[r²SCAN] Y2Ga4Ge3 (space group No. 8), no spin: density = 6.17 g/cm³, cohesive energy = 3.98 eV/atom, states at Fermi level = 0.263 per eV per atom
[r²SCAN+U] LuFe2O4 (space group No. 10): volume = 12.3 Å³/atom; vs lab value: LuFe2O4 (R-3m): volume = 12.34 Å³/atom (diffraction)
[PBEsol+DMFT at 600 K with a fixed double counting] ScFeAl2 (space group No. 63), double counting: fixed, bands: pbesol, kelvin: 600: magnetic ions' share of the states at the poorer edge of the gap by DMFT, taken as 0 if there is no gap or a wide band sets it = 0.00 %
[r²SCAN+rVV10] FeIn2Se3S (space group No. 2): net magnetic moment = 0.00 μB/atom
[r²SCAN] Ta2N3 (space group No. 115): net magnetic moment = 0.00 μB/atom
[r²SCAN+rVV10] UReO6 (space group No. 19): largest atomic moment = 0.73 μB, magnetisation = 0.00 T, lead of parallel spins over the best other order = -2 meV per magnetic atom
[r²SCAN] LaCu2Au4 (space group No. 166): net magnetic moment = 0.00 μB/atom
[r²SCAN+U] MnAlB3O7 (space group No. 12): density = 3.79 g/cm³, energy above competing phases = 53 meV/atom
[r²SCAN+rVV10] FeAuSe2 (space group No. 72): net magnetic moment = 0.00 μB/atom
[r²SCAN] Rb4AgAu3 (space group No. 229): net magnetic moment = 0.00 μB/atom
[r²SCAN] ZnGa2SiN4 (space group No. 33): volume = 10.8 Å³/atom
[r²SCAN] MgO (space group P42/mnm): density = 2.71 g/cm³, cohesive energy = 5.11 eV/atom; vs lab value: MgO (Fm-3m): cohesive energy = 998.57 kJ/mol (298.15 K, atomisation enthalpy at 298 K); MgO (periclase, Fm-3m): density = 3.6 g/cm³ (specific gravity)
[r²SCAN] Cs5GeO3(NH)(NH2) (space group No. 12): shear modulus = 8 GPa, Young's modulus = 22 GPa
[r²SCAN] MnPd2(01-11) (space group No. 164): surface energy = 1.38 J/m2
[r²SCAN+U+rVV10] FeTa3O6F6 (space group No. 2): shear modulus = 51 GPa, Young's modulus = 100 GPa
[r²SCAN] SrAl3B (space group P4mm): energy above competing phases = 24 meV/atom, states at Fermi level = 0.21 per eV per atom